We ran GGA-PBEsol on orthorhombic Co2LiNaO4 (Pmm2, #25) (-2.4% uniaxial deformation along [001], cell otherwise fixed) and found that its energy relative to the unstrained cell is 1.767 meV/atom and its uniaxial stress, positive in tension is -1.960 GPa. When trigonal K3Cl2Br (P-3m1, #164) (under biaxial strain of +2% in the (0001) plane, other dimensions fixed) is calculated with GGA-PBE, the lowest optical phonon at the zone centre (negative if imaginary) is 72.64 cm⁻¹. When tetragonal TaCrC2 (P4/mmm, #123) is calculated with rSCAN, the magnetic moment is 0.62 μB/atom. We ran GGA-PBEsol on orthorhombic W2TaO8 (Amm2, #38) (+1.6% uniaxial deformation along [010], cell otherwise fixed) and found that its mean distance to the nearest neighbour is 1.915 Å, its shortest distance from O to its first shell of neighbours is 1.886 Å and its longest distance from O to its first shell of neighbours is 2.125 Å. We ran PET-OMat-S (machine-learned potential) on Cu2O (Pn-3m) (-3% uniaxial strain along [111]) and found that its volume is 13.1 Å³/atom. In experiments on unstrained Cu2O (Pn-3m), the volume is 12.96 Å³/atom (diffraction). We ran r2SCAN+SOC on tetragonal TiO2 (P42/nmc, #137) and found that its lowest optical phonon at the zone centre (negative if imaginary) is -69.81 cm⁻¹. We ran GGA-PBEsol on BiScO3 (Pm-3m) (at 5 GPa) and found that its lowest optical phonon at the zone centre (negative if imaginary) is -234.6 cm⁻¹ and its birefringence (extraordinary less ordinary index) is 0.000. When a nanosheet of Ge2PBr (biaxially strained in plane by +1.2%) is calculated with DFT-LDA, the calculated smallest direct gap is 1.245 eV. When rhombohedral ZrSiC2 (R3m, #160) is calculated with PET-OMat-S (machine-learned potential), the bulk modulus is 153 GPa. When trigonal Mg4S2SeTe (P3m1, #156) is calculated with GGA-PBE, the static dielectric constant is 7.6. We ran GGA-PBE on trigonal VMnSb2 (P-3m1, #164) and found that its volume is 20.2 Å³/atom. We ran GGA-PBEsol on cubic spinel Ga2ZnO4 and found that its Poisson's ratio (Hill average) is 0.309, its longitudinal speed of sound in a polycrystal is 6.938 km/s, its transverse speed of sound in a polycrystal is 3.649 km/s and its elastic Debye temperature is 557.3 K.